Simulation summary

cryolite-type Na₃CuF₆ (P2₁/c, monoclinic); r²SCAN+U+rVV10; modulus of rigidity: 29 GPa; tensile modulus: 75 GPa
Nb₅Pd (Cmmm, orthorhombic); r²SCAN; modulus of rigidity: 61 GPa; tensile modulus: 166 GPa
La₄Ir₂I (R3̄m, rhombohedral); r²SCAN+rVV10; modulus of rigidity: 16 GPa; tensile modulus: 41 GPa
PrCoAl4 (Pmma); r²SCAN; modulus of rigidity: 69 GPa; tensile modulus: 166 GPa
RbCu₃S₂ (C2/m, monoclinic); r²SCAN+rVV10; modulus of rigidity: 24 GPa; tensile modulus: 63 GPa
ZnCoFe₄O₈ (F4̄3m, cubic); r²SCAN; modulus of rigidity: 71 GPa; tensile modulus: 187 GPa [experiment: Co0.5Zn0.5Fe2O4 (alloy, Fd-3m): Young's modulus = 164 GPa (polycrystal, sintered, measured density 5.19 g/cm3)]
LaSnBi (Cmcm, orthorhombic); r²SCAN; modulus of rigidity: 33 GPa; tensile modulus: 82 GPa
Rh₂Pt₃ (I4/mmm, tetragonal); r²SCAN; modulus of rigidity: 104 GPa; tensile modulus: 275 GPa
anti-NiAs-type niobium(III) nitride; r²SCAN; modulus of rigidity: 212 GPa; tensile modulus: 525 GPa [experiment: NbN (hexagonal epsilon-NbN, P63/mmc): shear modulus = 200.5 GPa (ceramic, 300 K, ultrasonic interferometry); NbN (ε, hexagonal, P63/mmc): Young's modulus = 480 GPa]
Cs2Zn3Te4 (Ibam); r²SCAN; modulus of rigidity: 12 GPa; tensile modulus: 30 GPa
Zr₁₀Sn₅Bi₃ (P6̄2m, hexagonal); r²SCAN+rVV10; modulus of rigidity: 68 GPa; tensile modulus: 170 GPa
TiTa₂₄W₇ (Fmmm, orthorhombic); r²SCAN; modulus of rigidity: 81 GPa; tensile modulus: 216 GPa
In₂BiSe (R3̄m, rhombohedral); r²SCAN+rVV10; modulus of rigidity: 19 GPa; tensile modulus: 52 GPa
Zr₈Ge₇TcO₃₂ (C2, monoclinic); r²SCAN; modulus of rigidity: 93 GPa; tensile modulus: 245 GPa
Sc₄Ni₃Ga (R3̄m, rhombohedral); r²SCAN; modulus of rigidity: 49 GPa; tensile modulus: 129 GPa
La₄ReSi₅O₁₈ (P1, triclinic); r²SCAN; modulus of rigidity: 28 GPa; tensile modulus: 74 GPa